Simulation summary

hexagonal beryllium fluoride (P6_1)
functional: HSE06 hybrid DFT
calculated minimum direct energy gap: 10.38 eV

orthorhombic MoFeB3 (Cmcm)
functional: r2SCAN meta-GGA
magnetic moment per atom: 0.00 μ_B/atom

monoclinic Ag2MgTiS4 (C2/m)
functional: r2SCAN meta-GGA
magnetic moment per atom: 0.00 μ_B/atom

hexagonal Al(CO3)F (P-62c)
functional: r2SCAN meta-GGA
calculated energy band gap: 6.92 eV

monoclinic K2FeI4 (P2_1/m)
functional: r2SCAN+rVV10
formation energy from the elements: -1.09 eV/atom

hexagonal chromium(III) chloride (P6_3/mcm)
functional: r2SCAN+U+rVV10
volume per atom: 23.4 Å^3/atom
experimental value: CrCl3 (P3212): volume 22.60 Å³/atom (diffraction)

Rh8IrAg3Zn12 (I4/mmm)
functional: DFT (PBEsol)
density: 10.88 g cm⁻³
DOS(EF): 0.21 per eV per atom

orthorhombic CsCuHfS3 (Cmcm)
functional: HSE06 hybrid DFT
calculated energy band gap: 1.65 eV
experimental value: band gap 1.7 eV (powder, diffuse reflectance)